Simulation summary

According to GW (G0W0 from PBE), zinc-blende PbS has a calculated minimum direct band gap of 1.751 eV. As measured, PbS (rocksalt, Fm-3m) has a smallest direct gap of 0.41 eV (300 K).

At the HSE06@PBE level, beta-Si3N4 (P63/m) (+0.75% biaxial strain in the (0001) plane) shows a calculated minimum direct band gap of 6.005 eV. Measurements on unstrained Si3N4 (cubic spinel, Fd-3m) find a band gap of 4.8 eV (powder, soft X-ray absorption and emission spectroscopy).

At the DFT (LDA) level, AgCsF₂ (R3̄m) shows a calculated minimum direct band gap of 1.850 eV.

At the DFT (LDA) level, FeVSb (F4̄3m) shows a calculated minimum direct band gap of 0.975 eV.

At the DFT (LDA) level, PbSiO₄ (Cmmm) (fixed HfSiO₄ cell) shows a calculated minimum direct band gap of 0.708 eV.

At the DFT-PBEsol level, ZrLa₂BaO₆ (P2₁/c) shows a calculated minimum direct band gap of 2.385 eV.

At the HSEsol level, Al₆P₅As (Cm) shows a calculated minimum direct band gap of 2.499 eV.

According to HSE06@PBE, CaCO₃ (Pnma) ((001) plane strained biaxially by +2.4%) has a calculated minimum direct band gap of 7.087 eV.